First-principles data

SevenNet-l3i5 (machine-learned potential) run on PbHgS2 (No. 156), at a pressure of 2 GPa finished: V/N = 29.8 Å^3/atom
MACE-MPA-0 (machine-learned potential) run on MnFe (No. 183) finished: V/N = 11.1 Å^3/atom
GGA-PBEsol run on Al4SiO8 (No. 12), -3.6% (001) biaxial strain finished: V/N = 9.1 Å^3/atom
rVV10 run on C14H12Cl6Si2 (P-1), +1% biaxial strain in the (001) plane finished: V/N = 13.2 Å^3/atom; vs experiment: unstrained C14H12Cl6Si2 (P-1): volume = 13.78 Å³/atom (293 K, diffraction)
r²SCAN run on AgCuIn (No. 187), at a pressure of 9 GPa finished: V/N = 15.9 Å^3/atom
r²SCAN+D4 run on AgAl3Bi2Se2 (No. 115) finished: V/N = 27.9 Å^3/atom
rev-vdW-DF2 run on V3Te2Se4 (Cm) finished: V/N = 21.2 Å^3/atom
r²SCAN run on InNbPt2 (P4/mmm) finished: V/N = 16.9 Å^3/atom
PET-OMAD-S (machine-learned potential) run on Ga3B3As4Bi2 (P3m1) finished: V/N = 20.3 Å^3/atom
GGA-PBEsol run on TiV3C3 (No. 160), +3% (0001) biaxial strain finished: V/N = 10.3 Å^3/atom
r²SCAN run on Hf2Nb2B3 (No. 12), -1% (001) biaxial strain finished: V/N = 14.5 Å^3/atom
LDA run on C10H24Cu2N4O8 (No. 2) (remark: not the ground state; doubtful) finished: V/N = 7.6 Å^3/atom; vs experiment: volume = 8.57 Å³/atom (123 K, diffraction)
GGA-PBEsol run on HgMn6Te7 (No. 119) finished: V/N = 30.8 Å^3/atom
PET-OMat-S (machine-learned potential) run on MgTi3N (No. 221) finished: V/N = 14.8 Å^3/atom
MEAM (force field) run on L10 CoPt (P4/mmm), +1.5% biaxial strain in the (001) plane finished: V/N = 13.6 Å^3/atom; vs experiment: unstrained CoPt (P4/mmm): volume = 13.34 Å³/atom (diffraction)
rVV10 run on Hf2S3Se (No. 160) finished: V/N = 23.3 Å^3/atom